1. hexagonal NiFe in P-6m2, #187: PBEsol net magnetic moment μ 1.5 μB per atom; vs observed: Fe0.5Ni0.5 (alloy, Fm-3m): saturation moment per atom = 1.65 μB (magnetisation)
2. monoclinic CoCu in C2/m, #12: AM05 net magnetic moment μ 0.8 μB per atom
3. hcp nickel in P6_3/mmc, #194: PBE net magnetic moment μ 0.6 μB per atom; vs observed: Ni (Fm-3m): saturation moment per atom = 0.606 μB (at absolute zero)
4. tetragonal FeCo2Ni in I-4m2, #119, (100) slab, 5.2 Å film: WC net magnetic moment μ 1.7 μB per atom